Computed values

| Formula | Symmetry | System | Functional | Result | lab value |
|---|---|---|---|---|---|
| Sc2MnPt9 | P4/mmm, No. 123 | - | r2SCAN meta-GGA | unit cell dimension a 3.955 Å; c-axis lattice parameter 11.88 Å | - |
| Ti3Co2Au3 | P-62m | - | r2SCAN meta-GGA | unit cell dimension a 6.836 Å; c-axis lattice parameter 2.946 Å | - |
| cinnabar (mercuric sulfide) | - | - | r2SCAN+rVV10 | unit cell dimension a 4.161 Å; c-axis lattice parameter 9.541 Å | a = 4.16, c = 9.54 Å (cinnabar) |
| ordered AlP0.4As0.6 | C2, No. 5 | - | r2SCAN meta-GGA | unit cell dimension a 12.51 Å; lattice constant b 5.597 Å; c-axis lattice parameter 8.847 Å; β (conventional cell) 135.0 ° | - |
| SrLa2InN | P2/m | Pb substituting for In, 1 in 6 | r2SCAN meta-GGA | unit cell dimension a 5.135 Å; lattice constant b 5.134 Å; c-axis lattice parameter 5.251 Å; doped-site bond distance d_avg, averaged over the 12 nearest neighbours 3.672 Å; change in average atomic volume -0.099 % | - |
| ordered Mg0.125Zn0.875O | C2/m, No. 12 | - | r2SCAN meta-GGA | unit cell dimension a 9.988 Å; lattice constant b 3.014 Å; c-axis lattice parameter 10.43 Å | - |
| full-Heusler TiMn2Ge | - | - | GGA-PBEsol | unit cell dimension a 5.796 Å; calculated density 7.857 g/cm^3; mean NN distance 2.510 Å; shortest interatomic contact 2.510 Å | - |
| NdAlSi2 | P-3m1, No. 164 | - | GGA-PBEsol | unit cell dimension a 4.094 Å; c-axis lattice parameter 11.00 Å; calculated density 4.728 g/cm^3; mean NN distance 2.577 Å; Si–neighbour distance averaged over the 3 closest atoms 2.424 Å | - |
| tetragonal Pt3Al | P4/mbm, No. 127 | tantalum dopant on a platinum site (site 3 of 3), 1 out of 24 | r2SCAN meta-GGA | unit cell dimension a 5.459 Å; c-axis lattice parameter 7.994 Å; change in average atomic volume 0.969 % | - |
| Zr2Pd2Ag2InAl | P-4m2, No. 115 | - | r2SCAN meta-GGA | unit cell dimension a 4.616 Å; c-axis lattice parameter 6.698 Å | - |
| Pt7PdGe2Si6 | Pm | - | r2SCAN meta-GGA | unit cell dimension a 5.657 Å; lattice constant b 3.612 Å; c-axis lattice parameter 12.05 Å | - |
| BaAg3In | I4mm, No. 107 | - | r2SCAN meta-GGA | unit cell dimension a 5.071 Å; c-axis lattice parameter 10.18 Å; calculated density 7.301 g/cm^3; mean NN distance 2.931 Å; shortest interatomic contact 2.757 Å | - |
| SnGe5 | P21, No. 4 | - | r2SCAN meta-GGA | unit cell dimension a 6.045 Å; lattice constant b 6.121 Å; c-axis lattice parameter 7.291 Å | - |
| Ni3CuAl4 | Im-3m, No. 229 | - | r2SCAN meta-GGA | unit cell dimension a 5.767 Å | - |
| Ir4Rh | I4/m, No. 87 | - | r2SCAN meta-GGA | unit cell dimension a 6.063 Å; c-axis lattice parameter 3.834 Å; calculated density 20.54 g/cm^3; mean NN distance 2.706 Å; shortest interatomic contact 2.704 Å | - |
| K2AuP | Cmcm, No. 63 | - | r2SCAN meta-GGA | unit cell dimension a 9.767 Å; lattice constant b 7.408 Å; c-axis lattice parameter 6.203 Å | a = 9.787, b = 7.395, c = 6.168 Å (diffraction, on the paper's own axes) |
| In5GaAs4Sb2 | Pmm2, No. 25 | aluminum dopant on an indium site (site 1 of 5), 1 out of 10 | r2SCAN meta-GGA | unit cell dimension a 4.350 Å; lattice constant b 4.352 Å; c-axis lattice parameter 18.44 Å; doped-site bond distance d_avg, averaged over the 4 nearest neighbours 2.501 Å; change in average atomic volume -1.861 % | - |
| TaO2F (tantalum dioxide fluoride) | Ima2, No. 46 | - | GGA-PBEsol | unit cell dimension a 5.614 Å; lattice constant b 5.637 Å; c-axis lattice parameter 7.681 Å | - |
| ScHfRuCo | P4mm, No. 99 | niobium dopant on a hafnium site, 1 out of 8 | r2SCAN meta-GGA | unit cell dimension a 3.185 Å; c-axis lattice parameter 6.362 Å; doped-site bond distance d_avg, averaged over the 14 nearest neighbours 2.901 Å; change in average atomic volume -0.266 % | - |
| Cu2CdSnS2Se2 | C2, No. 5 | - | r2SCAN meta-GGA | unit cell dimension a 12.51 Å; lattice constant b 5.709 Å; c-axis lattice parameter 5.724 Å | - |
| SrLaSi4 | I-4m2, No. 119 | - | r2SCAN meta-GGA | unit cell dimension a 4.449 Å; c-axis lattice parameter 13.59 Å | - |
| TiCl2 (titanium(II) chloride) | - | sheet | r2SCAN meta-GGA | unit cell dimension a 3.265 Å; geometric thickness (center to center of the outermost atoms) 3.159 Å | - |
| Hf2SnS4Se2 | P-3m1, No. 164 | phosphorus dopant on a selenium site, 1 out of 8 | r2SCAN+D3(BJ) | unit cell dimension a 3.677 Å; c-axis lattice parameter 18.15 Å; doped-site bond distance d_avg, averaged over the 3 nearest neighbours 2.591 Å; change in average atomic volume -0.494 % | - |
| ordered Ba0.5Sr0.5O | P-6m2, No. 187 | - | r2SCAN meta-GGA | unit cell dimension a 3.667 Å; c-axis lattice parameter 6.433 Å | - |